DFT results

Ca6W2N6O (R-3), at p = 6 GPa by r2SCAN -> energy at which optical absorption first reaches 10 per micrometre 1.956 eV, R(589 nm) 26.77 %, n at 589 nm 2.977, extinction coefficient κ (λ = 589 nm) 0.667, n at 193 nm 1.923, extinction coefficient κ (λ = 193 nm) 1.449
Mg2Mn3S2Te3 (R3m) by GW (G0W0@r²SCAN) -> computed bandgap energy 1.6 eV
Mn2RhSe4 (C2/m), moments aligned in the same direction by r2SCAN (remark: doubtful) -> cell volume per atom 20 Å³/atom
CrAlF6 (P4/mmm), ordered P4/mmm structure with 33% unlike-atom pairs by r²SCAN+rVV10 -> cell volume per atom 13 Å³/atom
MgHgTe2 (Pmn2_1), [010] axis strained uniaxially by -1.5% by r2SCAN -> conduction-band effective mass 0.11 mₑ
RuAu2O2F4 (C2/m) by r2SCAN (remark: doubtful: it relaxed to a cell whose proportions differ from the given one's by over 8%) -> formation enthalpy -1.0 eV atom⁻¹
Cs2PoI6 (Fm-3m) by HSE06 -> computed bandgap energy 2.3 eV
ScInGaAlS6 (R3) by r2SCAN (remark: doubtful) -> conduction-band effective mass 0.27 mₑ
CH4 (methane) (I-43m), at p = 1 GPa by vdW-DF (remark: doubtful) -> orientationally averaged effective hole mass (harmonic average) 1.957 mₑ
indium orthovanadate-V, (100) biaxial strain, ε = -1% by CHGNet 0.3.0 (machine-learned potential) -> cell volume per atom 11 Å³/atom; vs measured: unstrained InVO4 (Cmcm): volume 13.53 Å³/atom (diffraction)
HfSnPt2Se8 (P2/m) by rev-vdW-DF2 (remark: doubtful: the gap is so narrow that the bands may be crossed or inverted) -> computed bandgap energy 0.1 eV
Y4Pd2ZnGa (R-3m) by PET-OMat-S (machine-learned potential) -> bulk elastic modulus 73 GPa
C6H8N2O2Se (P2_1/c) by rVV10 -> formation enthalpy -0.2 eV atom⁻¹
TaMoAsP (Imm2) by PET-OMat-S (machine-learned potential) -> cell volume per atom 16 Å³/atom
Rh2ZnAuBi8 (I4/mmm) by PBEsol -> lowest optical phonon frequency at Γ (imaginary shown as negative) 46.76 cm^-1
MgCd3O4 (Cmmm), ordered variant in P2/m by r²SCAN0 (remark: doubtful: it includes the strain energy of another functional's geometry) -> energy relative to the Cmmm ordering 0.003 meV/atom